Formula	Symmetry	Case	observed	Theory	Remark	Result
Ta2CN	P3m1	neutral missing carbon atom (v(C)), 36-atom simulation cell, with respect to the elemental phases	-	DFT-PBE	-	formation energy 0.44 eV
layered perovskite dipotassium manganese tetrafluoride	-	-	-	DFT-PBEsol	-	magnetic moment 0.71 μB/atom
Pb4SnSe4Te	Cm	-	Pb4SnSe4Te (alloy, Fm-3m): band gap = 0.14 eV (300 K, handbook value)	PBE0@PBE	-	calculated widest gap near the Fermi level 0.995 eV; calculated gap between filled and empty levels 0.995 eV
TiWGe2Si2	F222	V substituting for Ti, 25% V	-	optB88-vdW	-	density of states within about 0.4 eV of the Fermi level 0.413 states/eV per atom
cubic spinel trigermanium tetranitride	-	carbon substitutional on nitrogen (C(N)), 1 out of 16	-	BLYP	doubtful: it includes the strain energy of another functional's geometry	substitution energy 2.54 eV
TiAl	P-6m2	(11-20) surface, 10.0 Å film	-	MACE-MPA-0 (machine-learned potential)	-	surface energy 1.56 J/m2
Y2ClF	R3m	(11-20) face, film thickness 3.7 Å	-	DFT-PBE	-	surface energy 0.63 J/m2
Li3Cl2Br	P3m1	-	-	DFT-PBE	-	elastic constant C13 16.91 GPa; elastic constant C33 34.72 GPa; elastic constant C44 7.73 GPa